gallium(II) sulfide (GaS) (R-3m, rhombohedral), under 1 GPa pressure
functional: r2SCANh
theoretical smallest direct gap: 2.707 eV
experimental value: GaS (3-layer polytype, R-3m): band gap = 2.55 eV (film, room-temperature photoluminescence)

CsCl-type TiRu, +2.25% shear deformation between [110] and [001]
functional: LDA
reflectivity at 589 nm: 62.43 %
n(589 nm): 5.744
extinction coefficient at 589 nm: 3.960
n(193 nm): 0.748
extinction coefficient at 193 nm: 2.771

double perovskite strontium aluminum niobate, -3% equibiaxial strain in (001)
functional: GGA-PBEsol
E_strain: 26.02 meV per atom
half-trace of the in-plane stress tensor (compression negative): -12.48 GPa

high-temperature La2WO6, -1.5% equibiaxial strain in (001)
functional: HISS
theoretical smallest direct gap: 5.097 eV
mh* (harmonic average over directions): 2.351 m_e

anticotunnite magnesium silicide, -1.6% uniaxial deformation along [001]
functional: r²SCAN
cell parameter a: 7.012 Å
lattice parameter b: 4.200 Å
lattice parameter c: 7.852 Å
volumetric mass density: 2.203 g/cm^3
mean nearest-neighbor separation: 2.655 Å
shortest Si nearest-neighbour distance: 2.605 Å
experimental value: unstrained Mg2Si (Fm-3m): density = 2 g/cm³ (293 K, approximate value)

FeV2TeO5 (Cm, monoclinic)
functional: r2SCAN+rVV10
electronic density of states near the Fermi level (within about 0.2 eV): 0.595 states/eV per atom
near-EF spin polarization: 20.44 %
highest spin magnetic moment among all atomic sites: 3.210 μ_B

LaZnAl (P6_3mc, hexagonal)
functional: GGA-PBEsol
remark: doubtful: the average over energy may be far from the value at the Fermi level itself, and can even change the other way
electronic density of states near the Fermi level (within about 0.2 eV): 0.267 states/eV per atom

silver chromium thiophosphate (AgCrP2S6) (P2/c, monoclinic), +2.4% uniaxial deformation along [001]
functional: r2SCAN+rVV10
remark: not the ground state
theoretical bandgap: 1.3 eV
experimental value: unstrained AgCrP2S6 (P2/c): optical gap = 1.32 eV (300 K, absorption onset from transmission and reflection)